First-principles data

1T-tantalum(IV) selenide by rev-vdW-DF2 => volume 21.8 Å³/atom; vs measured: TaSe2 (P63/mmc): volume = 21.75 Å³/atom (diffraction)
CuGaSTe [I2_12_12_1] by HISS => volume 22.8 Å³/atom
TiV3C2 [P3m1] by r2SCAN => volume 11.3 Å³/atom
Tl2BaSn2Te4 [C2/m], +3% [010] uniaxial strain by PBEsol => volume 34.9 Å³/atom
InAsS [P2_1/m], +0.8% [100] uniaxial strain by r2SCAN => volume 22.3 Å³/atom
Tl2LiIrCl6 [I4/m] by SG4 => volume 23.2 Å³/atom
Mg2HgZnTe2Se2 [Pmm2] by LDA => volume 27.9 Å³/atom
FeCo3Pt2 [P2/m] by PBEsol => volume 12.3 Å³/atom
Ba2In6BiSb [Amm2] by HSE06 => volume 32.7 Å³/atom
Hf2ZrTiO8 [Cmm2], +2.4% biaxial strain in the (001) plane by HSE06 => volume 12.4 Å³/atom
Gd3Pd5RhIn3 [Imm2] by r2SCAN => volume 19.4 Å³/atom
Bi2Se3 (dibismuth triselenide) [R-3c] by r2SCAN => volume 31.5 Å³/atom; vs measured: Bi2Se3 (R-3m): volume = 28.38 Å³/atom (diffraction)
Ba3Zn [P4/mmm] by r²SCAN+SOC => volume 49.3 Å³/atom
Sr2SeTe [P4/mmm] by PET-MAD-S 1.6 (machine-learned potential) => volume 34.2 Å³/atom
RbLi2SeCl [I4mm] by vdW-DF2 => volume 25.4 Å³/atom
Ru2IrAg [Pmmm] by PBEsol => volume 14.3 Å³/atom